DFT-r2SCAN run on hexagonal Ge3Si3N8 (space group P-6, no. 174), O substituting for N (next to 3 Ge), x_O = 6.25% finished: a-axis length = 7.886 Å, length of lattice vector c = 2.995 Å, average of the 3 shortest interatomic distances from the doping site = 1.921 Å, relative change in volume per atom = 1.735 %
DFT-PBEsol run on rhombohedral Ga5AlN5P (space group R3, no. 146), Sn substituting for Ga (site 2 of 3), 1/10 substitution finished: a-axis length = 5.718 Å, length of lattice vector c = 16.27 Å, average of the 4 shortest interatomic distances from the doping site = 2.225 Å, relative change in volume per atom = 3.190 %
DFT-PBE run on cubic Cd4Se3S (space group P-43m, no. 215), P substituting for S, 1/4 substitution finished: a-axis length = 6.132 Å, average of the 4 shortest interatomic distances from the doping site = 2.526 Å, relative change in volume per atom = -0.060 %
DFT-PBE run on trigonal CuGaSSe (space group P3m1, no. 156) finished: a-axis length = 3.928 Å, length of lattice vector c = 6.400 Å, density = 4.744 g/cm^3, average nearest-neighbor distance = 2.345 Å, minimum distance between any two atoms = 2.315 Å
DFT-PBEsol run on YNbO4 (space group P2/c) finished: a-axis length = 5.087 Å, b-axis length = 5.389 Å, length of lattice vector c = 5.278 Å
DFT-PBE run on SnO, free-standing 2D crystal finished: a-axis length = 3.849 Å, z_max − z_min of the atomic positions = 2.359 Å
DFT-r2SCAN run on monoclinic Ta2O5 (space group Cm, no. 8) finished: a-axis length = 12.65 Å, b-axis length = 6.989 Å, length of lattice vector c = 7.149 Å
DFT-PBEsol run on monoclinic Ca2AuN (space group P2_1/m, no. 11), C substituting for N, 1/8 substitution finished: a-axis length = 3.533 Å, b-axis length = 4.868 Å, length of lattice vector c = 9.157 Å, average of the 6 shortest interatomic distances from the doping site = 2.514 Å, relative change in volume per atom = 1.056 %
PBE+D3(BJ) run on 2H-TaS2 finished: a-axis length = 3.300 Å, length of lattice vector c = 11.74 Å, density = 7.351 g/cm^3, average nearest-neighbor distance = 2.467 Å, average interlayer spacing = 5.869 Å; vs experiment: a = 3.31, c = 12.1 Å (hexagonal, two-layer), density 6.93 g/cm³ (2s, x-ray)
DFT-PBEsol run on NASICON-type RbSn2P3O12 finished: a-axis length = 8.359 Å, length of lattice vector c = 24.12 Å; vs experiment: a = 8.34, c = 24.007 Å (NASICON type, single crystal, 298 K, single-crystal X-ray diffraction)
DFT-PBE run on rhombohedral ScAlO3 (space group R32, no. 155) finished: a-axis length = 5.105 Å, length of lattice vector c = 13.70 Å
DFT-PBEsol run on Mg3PAs (space group Pm) finished: a-axis length = 4.229 Å, b-axis length = 4.334 Å, length of lattice vector c = 6.202 Å
DFT-PBE run on orthorhombic SrZrO3 (space group Imma, no. 74) finished: a-axis length = 5.865 Å, b-axis length = 8.232 Å, length of lattice vector c = 5.870 Å
DFT-r2SCAN run on monoclinic ScZrGa2Ge2 (space group C2, no. 5), Hf substituting for Sc, 1/6 substitution finished: a-axis length = 3.874 Å, b-axis length = 13.95 Å, length of lattice vector c = 3.962 Å, average of the 12 shortest interatomic distances from the doping site = 2.970 Å, relative change in volume per atom = -0.116 %
DFT-PBEsol run on orthorhombic SrCdPI (space group Pmm2, no. 25) finished: a-axis length = 4.500 Å, b-axis length = 4.965 Å, length of lattice vector c = 6.885 Å
DFT-PBE run on monoclinic Hg2CdTe3 (space group C2, no. 5) finished: a-axis length = 7.909 Å, length of lattice vector c = 10.49 Å, density = 7.441 g/cm^3, average nearest-neighbor distance = 2.750 Å, mean Cd–neighbor distance (4 nearest neighbors) = 2.893 Å
DFT-r2SCAN run on NaCl-type CdS finished: a-axis length = 5.463 Å; vs experiment: a = 5.464 Å (powder)
DFT-PBEsol run on GaAlInN3 (space group P3m1) finished: a-axis length = 3.046 Å, length of lattice vector c = 7.530 Å
PBE+D3(BJ) run on orthorhombic Mn4Se3Te (space group Amm2, no. 38) finished: a-axis length = 3.624 Å, b-axis length = 7.097 Å, length of lattice vector c = 11.75 Å, density = 6.420 g/cm^3, average nearest-neighbor distance = 2.385 Å, average interlayer spacing = 5.875 Å
DFT-PBEsol run on MgZn4O5 (space group C2/m) finished: a-axis length = 9.974 Å, b-axis length = 3.013 Å, length of lattice vector c = 7.367 Å
DFT-PBEsol run on rutile VO2 (space group P4_2/mnm, no. 136) finished: a-axis length = 4.539 Å, length of lattice vector c = 2.807 Å, density = 4.762 g/cm^3, average nearest-neighbor distance = 1.907 Å, minimum distance between any two atoms = 1.907 Å; vs experiment: a = 4.54 Å (rutile, X-ray diffraction), density 4.67 g/cm³ (rutile)
DFT-PBE run on trigonal InGa2Sb3 (space group P3m1, no. 156) finished: a-axis length = 4.486 Å, length of lattice vector c = 11.01 Å
DFT-PBE run on trigonal NbSi3C4 (space group P3m1, no. 156), N substituting for C (site 2 of 4), 1/16 substitution finished: a-axis length = 3.129 Å, length of lattice vector c = 10.72 Å, average of the 3 shortest interatomic distances from the doping site = 1.891 Å, relative change in volume per atom = -0.546 %
DFT-PBEsol run on rhombohedral InGa3P4 (space group R3m, no. 160), Te substituting for P (site 1 of 4), 1/16 substitution finished: a-axis length = 3.954 Å, length of lattice vector c = 38.95 Å, average of the 4 shortest interatomic distances from the doping site = 2.736 Å, relative change in volume per atom = 2.836 %